First-principles data

monoclinic LuSeO3F [No. 11] (constrained to the InSeO3F lattice) was studied in HISS, where its computed band gap equals 5.9 eV.
Within sX-LDA, orthorhombic Na3InP2 [No. 72] is found to have a computed band gap of 1.0 eV. When Na3InP2 (P21/c) is measured, the band gap is 1.37 eV (powder, UV-Vis reflectance).
rhombohedral HgSe [No. 160] was studied in AK13, where its computed band gap equals 0.0 eV. When HgSe (F-43m) is measured, the band gap is 0.0 eV (zero-gap material).
rhombohedral ZnIn2O4 [No. 160] was studied in HSE06+D3(BJ), where its computed band gap equals 2.2 eV.